Simulation summary

Formula; Symmetry; System; Method; Remark; Result; experiment
B1 potassium fluoride; -; under uniaxial strain of +1% in the [001] direction; PBEsol; -; "mass per unit volume 2.561 g/cm3; average distance from each atom to its closest neighbor 2.650 Å; minimum distance from K to its nearest neighbors 2.650 Å; longest K–neighbour distance in the first coordination sphere 2.681 Å; average lateral strain -0.170 %"; unstrained KF (carobbiite, Fm-3m): density 2.48 g/cm³
ordered Sn1.5Si1.5C; P3m1, No. 156; -; PBEsol; -; "mass per unit volume 5.505 g/cm3; average distance from each atom to its closest neighbor 2.167 Å; lattice parameter a 3.113 Å; length of lattice vector c 16.69 Å; mean first-shell distance ⟨R⟩ for the Sn site 2.901 Å"; -
Al2BiSb; P-4m2; -; PBE; -; "mass per unit volume 5.043 g/cm3; average distance from each atom to its closest neighbor 2.728 Å; lattice parameter a 4.478 Å; length of lattice vector c 6.316 Å; mean distance between the bismuth site and the 4 closest atoms 2.764 Å"; -
Pt3Pd5Si4; P3m1; -; PBEsol; -; "mass per unit volume 11.43 g/cm3; average distance from each atom to its closest neighbor 2.426 Å; lattice parameter a 3.953 Å; length of lattice vector c 13.20 Å; mean first-shell distance ⟨R⟩ for the Pd site 2.796 Å"; -
Ni4N; R-3m; -; PBE; -; "mass per unit volume 8.143 g/cm3; average distance from each atom to its closest neighbor 2.153 Å; lattice parameter a 2.616 Å; length of lattice vector c 25.68 Å; minimum distance from Ni to any other atom 1.948 Å"; -
V6AlSiC4; P-6m2; -; PBE; -; "mass per unit volume 5.253 g/cm3; average distance from each atom to its closest neighbor 2.128 Å; lattice parameter a 2.920 Å; length of lattice vector c 17.50 Å; mean first-shell distance ⟨R⟩ for the V site 2.047 Å"; -
cubic sodium niobate; -; -; PBE; -; "mass per unit volume 4.337 g/cm3; average distance from each atom to its closest neighbor 2.151 Å; lattice parameter a 3.974 Å; mean distance between the sodium site and the 12 closest atoms 2.810 Å"; "a = 3.942 Å (cubic perovskite); NaNbO3 (natroniobite): density 4.4 g/cm³ (natural mineral, specific gravity)"
Pt8In2Se; P4/mmm, No. 123; -; LDA; -; "mass per unit volume 17.72 g/cm3; average distance from each atom to its closest neighbor 2.688 Å; lattice parameter a 3.960 Å; length of lattice vector c 11.17 Å; mean first-shell distance ⟨R⟩ for the Pt site 2.799 Å"; -
La2CdS4; Fd-3m, No. 227; -; PBE; -; "mass per unit volume 4.215 g/cm3; average distance from each atom to its closest neighbor 2.714 Å; lattice parameter a 11.78 Å; mean distance between the lanthanum site and the 6 closest atoms 2.892 Å"; La2CdS4 (Th3P4 type, I-43d): density 5.12 g/cm³ (experimental density)
InBr3 (indium(III) bromide); P21/c, No. 14; -; rev-vdW-DF2; -; "mass per unit volume 4.265 g/cm3; average distance from each atom to its closest neighbor 2.526 Å; lattice parameter a 9.131 Å; b 5.586 Å; length of lattice vector c 11.36 Å; angle between the a and c axes of the conventional cell 107.6 deg"; InBr3 (C2/m): density 4.74 g/cm³ (298 K)
TiV2NbSi8; Pmm2, No. 25; -; r2SCAN; -; "mass per unit volume 4.711 g/cm3; average distance from each atom to its closest neighbor 2.475 Å; lattice parameter a 3.462 Å; b 3.556 Å; length of lattice vector c 13.38 Å; mean distance between the vanadium site and the 10 closest atoms 2.589 Å"; -
chalcopyrite zinc tin arsenide; -; -; PBEsol; -; "mass per unit volume 5.526 g/cm3; average distance from each atom to its closest neighbor 2.495 Å; lattice parameter a 5.845 Å; length of lattice vector c 11.75 Å; mean distance between the arsenic site and the 4 closest atoms 2.538 Å"; density 5.53 g/cm³ (298 K, pycnometry), a = 5.851, c = 11.703 Å (experimental value quoted from earlier work)
PtS2 (platinum disulfide); P-3m1, No. 164; -; PBE+D3(BJ); -; "mass per unit volume 8.330 g/cm3; average distance from each atom to its closest neighbor 2.396 Å; lattice parameter a 3.584 Å; length of lattice vector c 4.644 Å; mean distance between the platinum site and the 6 closest atoms 2.396 Å"; density 7.66 g/cm³ (hexagonal, powder), a = 3.544, c = 5.029 Å (CdI2 type)
TaSi7C8; R3m, No. 160; -; PBE; -; "mass per unit volume 4.467 g/cm3; average distance from each atom to its closest neighbor 1.913 Å; lattice parameter a 3.130 Å; length of lattice vector c 62.26 Å; mean distance between the tantalum site and the 4 closest atoms 2.071 Å"; -
Sb4N5; I4/m, No. 87; -; PBEsol; -; "mass per unit volume 6.903 g/cm3; lattice parameter a 7.627 Å; length of lattice vector c 4.608 Å; mean distance between the antimony site and the 6 closest atoms 2.348 Å"; -
In2Ga3AlP6; P3m1; -; PBEsol; -; "mass per unit volume 4.120 g/cm3; average distance from each atom to its closest neighbor 2.383 Å; lattice parameter a 3.951 Å; length of lattice vector c 19.42 Å; mean distance between the phosphorus site and the 4 closest atoms 2.424 Å"; -
Ga3PAsSb; P3m1, No. 156; -; PBE; -; "mass per unit volume 4.877 g/cm3; average distance from each atom to its closest neighbor 2.468 Å; lattice parameter a 4.122 Å; length of lattice vector c 10.11 Å; mean distance between the gallium site and the 4 closest atoms 2.528 Å"; -
FePb2TaO6; Pmma; -; PBEsol; not the ground state; "mass per unit volume 9.825 g/cm3; average distance from each atom to its closest neighbor 2.101 Å; lattice parameter a 7.863 Å; b 5.645 Å; length of lattice vector c 5.690 Å"; -
Ti2O3 (titanium(III) oxide); R-3m, No. 166; -; PBE; -; "mass per unit volume 2.027 g/cm3; average distance from each atom to its closest neighbor 1.819 Å; lattice parameter a 6.201 Å; length of lattice vector c 10.61 Å; mean distance between the titanium site and the 3 closest atoms 1.819 Å"; Ti2O3 (trigonal, R-3c): density 4.6 g/cm³
HfZr3S4O4; Cmmm; -; PBE; -; "mass per unit volume 5.149 g/cm3; average distance from each atom to its closest neighbor 2.255 Å; lattice parameter a 6.849 Å; b 8.850 Å; length of lattice vector c 6.857 Å; mean first-shell distance ⟨R⟩ for the Zr site 2.145 Å"; -
CoAl2; I4/mmm, No. 139; -; PBEsol; -; "mass per unit volume 4.238 g/cm3; average distance from each atom to its closest neighbor 2.415 Å; lattice parameter a 3.966 Å; length of lattice vector c 11.25 Å; mean first-shell distance ⟨R⟩ for the Al site 2.684 Å"; -
KCrSe2; R3m, No. 160; -; PBEsol; -; "mass per unit volume 4.540 g/cm3; average distance from each atom to its closest neighbor 2.707 Å; lattice parameter a 3.779 Å; length of lattice vector c 22.09 Å; mean distance between the chromium site and the 6 closest atoms 2.544 Å"; -
β-lithium aluminide; Fd-3m, No. 227; -; PBEsol; -; "mass per unit volume 1.793 g/cm3; average distance from each atom to its closest neighbor 2.733 Å; lattice parameter a 6.311 Å; mean distance between the aluminum site and the 8 closest atoms 2.733 Å"; density 1.725 g/cm³ (δ, cubic), a = 6.373 Å (cubic)
GdNiSb; F-43m; -; PBEsol; -; "mass per unit volume 8.928 g/cm3; average distance from each atom to its closest neighbor 2.732 Å; lattice parameter a 6.310 Å; mean distance between the gadolinium site and the 4 closest atoms 2.732 Å"; a = 6.324 Å (powder)